{"formula": "silver magnesium oxide AgMg5O6", "sg": "C2/m, #12", "xc": "DFT (r2SCAN)", "C11 [GPa]": 270, "C12 [GPa]": 92.0, "C13 [GPa]": 84.4, "C22 [GPa]": 340, "C23 [GPa]": 80.0, "C33 [GPa]": 312}
{"formula": "yttrium gallium oxide YGaO3", "sg": "C2/c, #15", "xc": "DFT (r2SCAN)", "energy separation ΔE to the next valence band [eV]": 0.16}
{"formula": "potassium niobium vanadium oxide KNbV2O8", "sg": "Pnma, #62", "xc": "DFT (r2SCAN)", "electron density-of-states effective mass [m0]": 4.9, "effective density of states in the conduction band at 300 K [per cm³]": 2.7e+20, "gap to the next-higher conduction band [eV]": 0.00, "hole effective mass mh* [m0]": 10, "mdh* [m0]": 15, "valence band effective density of states Nv at 300 K [per cm³]": 1.5e+21}
{"formula": "Ba2O6SbSc", "sg": "Fm-3m, #225", "xc": "r2SCAN + SOC", "r2SCAN+SOC band gap [eV]": 4.19, "observed": "band gap 4.2 eV (powder, diffuse reflectance)"}
{"formula": "AlPo2Tl", "sg": "I4/mcm, #140", "xc": "r2SCAN+rVV10 shifted to the HSE06 gap", "calculated offset of the absorption onset above the band gap [eV]": 0.44, "direct absorption edge (α = 10 μm⁻¹) [eV]": 1.85, "direct absorption coefficient at 589 nm [per μm]": 21, "photovoltaic efficiency limit of a 0.5 μm film from direct optical transitions [%]": 13.2}
{"formula": "BaSr2Cr2O8", "sg": "C2", "xc": "r2SCAN+U", "bandgap pressure coefficient αP [meV/GPa]": -5.7, "calculated band-gap deformation potential dE_g/d ln V [eV]": 0.48, "calculated V(∂Eg^dir/∂V) [eV]": 0.29, "logarithmic derivative of the magnetic moment with respect to volume": 0.15, "K [GPa]": 84.9}
{"formula": "Ca-Rh-Pt-Sn compound Ca2RhPt3Sn4", "sg": "P-4m2, #115", "xc": "DFT (r2SCAN)", "electric field gradient (EFG) Vzz at calcium nuclei [×10²¹ V/m²]": 0.91, "asymmetry parameter η of the Ca EFG tensor": 0.13, "Ca NQCC (absolute value) [MHz]": 0.897, "highest nuclear quadrupole resonance frequency of calcium [MHz]": 0.192}
{"formula": "cesium sodium molybdenum bromide CsNaMoBr6", "sg": "P312, #149", "xc": "r2SCAN+U+rVV10", "magnetization M [Bohr magnetons per atom]": 0.22}